According to r2SCAN+rVV10, Lu2ZnSe4 [#164] has an elastic shear modulus of 30 GPa and an E of 79 GPa.

At the DFT (r2SCAN) level, LiAlSiO4 [I-4] shows an ε∞ (r2SCAN) of 2.47.

At the a search for surface states (r2SCAN) level, Ge(SO4)2 [#14] (remark: may differ on a face or cut of like energy) shows a calculated total in-gap energy width of surface states of 1.22 eV, a calculated extent of occupied surface states into the band gap of 1.22 eV and a calculated band gap narrowing due to unoccupied surface states of 0.00 eV.

At the DFT (r2SCAN) level, Nb2FeAl3 [#63] shows a V/N of 15.1 Å³/atom.

According to DD-RSH-CAM, Mg3BeS4 [#31] has a calculated DD-RSH-CAM direct–fundamental gap difference Eg,dir − Eg of 0.00 eV.

According to DFT (r2SCAN), KFe12Sb6 [P-31m] has a net magnetization of 1.62 μB/atom.

At the DFT (r2SCAN) level, Ti3CuAu2 [Pmma] shows a bulk elastic modulus of 141 GPa.

According to the study of doping limits (r2SCAN, against HSE06's band edges), GaSi6P [#160] has a lowest Fermi level attainable by p-type doping, referenced to the VBM of 0.18 eV and an n-type doping limit below the conduction band minimum of -0.21 eV.

According to G0W0@HSE06 with spin-orbit coupling, HgMo2Te4 [R-3m] (start: HSE06) has a calculated band gap Eg of 1.23 eV.

According to DFT (r2SCAN), Zr5Cd4PbB8 [#164] has a ρ of 7.56 g/cm3, a decomposition energy (negative if stable) of 55 meV atom⁻¹, an E_coh per atom of 5.42 eV/atom and a N(EF) of 0.28 per eV per atom.

According to DFT (r2SCAN), Ba3Ag8 [#71] has a ρ of 6.93 g/cm3, a decomposition energy (negative if stable) of 21 meV atom⁻¹, an E_coh per atom of 2.86 eV/atom and a N(EF) of 0.39 per eV per atom.

At the DFT (r2SCAN) level, LiBiSc2Mo6O24 [#4] shows a V/N of 17.3 Å³/atom.

At the r2SCAN+rVV10 level, a (114)-oriented InTe3 surface [#129] shows a specific surface energy of 0.34 J/m^2.

According to DFT (r2SCAN), a (001)-oriented Pt7ZnGa4 surface [#99] has a specific surface energy of 1.13 J/m^2.

At the r2SCAN+rVV10 level, LuSbSe3 [C2/c] shows a bulk elastic modulus of 25 GPa.

According to DFT (r2SCAN), BiMgZnO2(AsO4) [#11] has a net magnetization of 0.00 μB/atom.

At the DFT (r2SCAN) level, Sc3GeS2 [#139] shows a V/N of 18.9 Å³/atom.

According to r2SCAN+rVV10, LiBaCuSnS4 [#82] (face: (0 0 1)) (remark: with most of the surface rearranged) has a contribution of {001} to the surface area of the equilibrium crystal shape (ECS) of 15 %.

According to DFT (r2SCAN), Li17MnHfTa17O36 [#8] has a ρ of 9.62 g/cm3, a decomposition energy (negative if stable) of 41 meV atom⁻¹ and an E_coh per atom of 6.36 eV/atom.

At the hybrid DFT (HSE06) level, Na2MgSnSi4O12 [C2] shows a calculated smallest direct gap of 5.67 eV and a calculated Eg (with SOC) of 5.65 eV.

At the DFT (r2SCAN) level, a (11-20)-oriented Nb5Ge3B surface [#193] shows a specific surface energy of 2.11 J/m^2.

According to DFT (r2SCAN), Sc2AsS [#141] has a ρ of 4.27 g/cm3, a decomposition energy (negative if stable) of 0 meV atom⁻¹, an E_coh per atom of 5.35 eV/atom and a N(EF) of 0.38 per eV per atom.

At the DFT (r2SCAN) level, a (2-21)-oriented Ni7Rh2O10 surface [#2] shows a ΔE_ads(H2O) at the r²SCAN level of -1.03 eV, a ΔE_ads(NH3) at the r²SCAN level of -1.51 eV and a H2O adsorption energy minus NH3 adsorption energy with the r2SCAN meta-GGA functional of 0.48 eV.

At the HSE06+D3 level, Cd5(SH)S4Cl [Pmn21] shows a calculated band gap Eg of 2.24 eV.

At the r2SCAN+rVV10 level, Y2Sn2Se5 [#164] shows a bulk elastic modulus of 37 GPa.

According to r2SCAN+rVV10, Sc3ZrP4 [#221] has a calculated band gap Eg of 0.00 eV.

At the DFT (r2SCAN) level, WReO6 [#123] shows a bulk elastic modulus of 261 GPa.

At the vdW-DF-cx level, Ba2As [R-3m] shows a V/N of 50.1 Å³/atom. As measured, Ba2As (I4/mmm) has a volume of 38.07 Å³/atom (diffraction).

At the DFT (r2SCAN) level, the (111) surface of Y4Pt9Al24 [Amm2] shows a specific surface energy of 1.72 J/m^2.

According to r2SCAN+rVV10, rock-salt BaS [#225] has a V/N of 32.7 Å³/atom. In experiments on it, the volume is 32.58 Å³/atom (diffraction).

According to DFT (r2SCAN), Ir6ZnGa4Al [#71] has a net magnetization of 0.00 μB/atom.

According to r2SCANh, Y8In7SbO24 [#2] has a calculated band gap Eg of 2.58 eV.